DFT results

According to r2SCAN, NiPt [I41/amd] has an energy of formation of -0.1 eV/atom. In experiments on NiPt (P4/mmm), the formation enthalpy is -19 kJ/mol, or -0.096 eV/atom (298 K, calorimetry).